crystal  symmetry  theory  E_form [eV atom⁻¹]  experiment
Ba2La2HfTi3O10N2  P1  r²SCAN  -3.3  -
Sn2Ti5Cu7Na14O28  P2/m  r2SCAN+U  -2.0  -
ZrTi3N3  R3m  r²SCAN  -1.7  -
Ga2Pd2O7  C2/m  r²SCAN  -1.2  -
GaAgK2H6  Fm-3m  r2SCAN+rVV10  -0.1  -
Pd2MnSc  P4/mmm  r²SCAN  -0.7  -
Sn7PbO16  P2  r2SCAN+rVV10  -1.8  -
Al4GaMg  Cmcm  optB86b-vdW  0.0  -
V5Ca2O14  P1  r2SCAN+U  -2.6  -
GaNi8Co7  P4/mmm  r²SCAN  -0.1  -
cadmium diarsenide  I4_122  r²SCAN  -0.1  formation enthalpy = -18 kJ/mol
ordered Au2Ga0.4Al6.6N7  P3m1  r²SCAN  -1.3  -
CsAlSeS  Cc  r²SCAN  -1.5  -
Zr2TiPd  Cmcm  r²SCAN  -0.3  -
Mo2TaO6  P4_2nm  r2SCAN+U  -2.5  -
Bi2La2O7  Fd-3m  r²SCAN  -2.3  -
PdFe2  Fd-3m  r²SCAN  0.0  -
MgCu2  P63/mmc  r²SCAN  -0.1  MgCu2 (Fd-3m): formation enthalpy = -35 kJ/mol (by solution calorimetry in liquid aluminium)
gallium sesquiselenide  C2/m  r2SCANh  -0.6  Ga2Se3 (phase not stated): formation enthalpy = -406 kJ/mol, or -0.8416 eV/atom
chromium sesquioxide  C2/m  r2SCAN+U  -2.3  Cr2O3 (R-3c): formation enthalpy = -1140 kJ/mol
(NO)(PF6)  P1  r2SCAN+rVV10  -2.1  -
NbB12  Fm-3m  r²SCAN  0.0  -
TiLi2S3  C2/m  r²SCAN  -1.6  -
TlLi3F6  P31c  r2SCAN+rVV10  -2.7  -
CaO  Cmmm  HSE  -2.9  CaO (Fm-3m): formation enthalpy = -635 kJ/mol (298 K, Kubaschewski thermochemical tables)
Ba2TiNb4O9  P4/mmm  r²SCAN  -2.9  -
TaTiNdO6  Pna2_1  r2SCANh  -3.5  -
Pd4O2BrCl3  Imm2  r²SCAN  -0.6  -
Bi2O9Se2  P-1  r²SCAN  -0.9  -
GaFe3AsTe3  P-3m1  r²SCAN  -0.1  -
Te8S  C2  r²SCAN  0.0  -
lithium metagallate  I-42d  r²SCAN  -2.2  -